Simulation summary

Calculations on Ga2PSb [P-4m2] with PET-OMAD-S (machine-learned potential) yield a volume per atom of 24.0 Å³/atom.
With r²SCAN+D4, we obtain for ordered MgSiPSb0.5As0.5 [P1] a volume per atom of 23.3 Å³/atom.
With HISS+SOC, we obtain for W2Nb [Cmcm] (-2.4% biaxial strain in the (100) plane) a DOS near EF (about ±0.2 eV) of 0.319 states/eV per atom, an E_strained − E_unstrained of 30.74 meV per atom and an average in-plane normal stress (+ tensile, − compressive) of -13.16 GPa.
Measurements on AgAlO2 (Pna21) find a band gap of 2.83 eV. With DFT-r2SCAN, we obtain for 2H delafossite silver aluminum oxide a theoretical electronic band gap of 1.91 eV.
With MS0, we obtain for Pr2Sn2O5S2 [I4/mmm] a total magnetic moment per atom of 0.36 μB/atom.
With HISS, we obtain for ordered Cd0.5Hg0.5S [I-42d] a theoretical electronic band gap of 1.64 eV.
Calculations on SrCu4In [F-43m] with DFT-HSE06 (remark: doubtful: it includes the strain energy of another functional's geometry) yield a ΔHf of -0.11 eV atom⁻¹.
With DFT-PBEsol, we obtain for Si2CSn [Fmm2] (+1.2% biaxial strain in the (001) plane) an E_strained − E_unstrained of 3.051 meV per atom and an average in-plane normal stress (+ tensile, − compressive) of 2.291 GPa.
With PET-OMat-S (machine-learned potential), we obtain for CaIrSn [P4/nmm] (+3% biaxial strain in the (001) plane, other dimensions held) a lowest optical phonon frequency at Γ (imaginary shown as negative) of 69.84 cm-1.
Calculations on RbIF2 [P6_3/mmc] with PBEsol+D3(BJ) yield a volume per atom of 27.5 Å³/atom.
With DFT-r2SCAN, we obtain for YAuP [P-6m2] a volume per atom of 20.0 Å³/atom.
With r²SCAN+D3(BJ), we obtain for Cs2NaScH6 [Fm-3m] a volume per atom of 17.8 Å³/atom.
With DFT-HSE06, we obtain for Ti2PtAl5 [Cmmm] a theoretical electronic band gap of 0.00 eV.
With DFT-PBEsol, we obtain for half-Heusler HfRhAs a volume per atom of 18.1 Å³/atom.
Calculations on MgSn2WO6 [R3] with DFT-r2SCAN (remark: doubtful) yield a ΔHf of -2.00 eV atom⁻¹.
Calculations on Rb2LiIrCl6 [I4/m] with SG4 yield a theoretical minimum vertical band gap of 1.376 eV.
Calculations on H2Ba2SOI2 [Cm] with rVV10 yield a B0 of 27 GPa.
With DFT (LDA), we obtain for YNiGe [P4/nmm] a DOS near EF (about ±0.2 eV) of 0.912 states/eV per atom.
In experiments on unstrained Ga0.5In0.5P (alloy, F-43m), the band gap is 1.85 eV (direct). Calculations on CuAu-ordered InGaP2 [P-4m2] (-0.5% uniaxial strain along [001]) with TASK yield a theoretical minimum vertical band gap of 2.066 eV.
Calculations on Rh2CuAl [P4/mmm] with DFT-r2SCAN yield a lattice parameter a of 4.176 angstrom, a unit cell dimension c of 2.964 angstrom, a density ρ of 9.520 g/cc and an average distance from each atom to its closest neighbor of 2.560 angstrom.
As measured, unstrained GaN (cubic, F-43m) has a band gap of 3.3 eV. Calculations on zinc-blende gallium(III) nitride ([110]–[001] shear strain: +2.4%) with WC yield a theoretical electronic band gap of 1.50 eV.
Calculations on Pt5GaP [P4/mmm] (-4.5% axial strain in the [110] direction) with DFT-r2SCAN yield an average Poisson strain of 1.327 %.
Calculations on La2Rh4NiPdB2 [I4/mmm] (-1.5% axial strain in the [001] direction) with DFT-r2SCAN yield a lowest optical phonon frequency at Γ (imaginary shown as negative) of 42.00 cm-1.
With DFT-HSE06, we obtain for CaAl2Se4 [Cccm] a theoretical electronic band gap of 3.91 eV.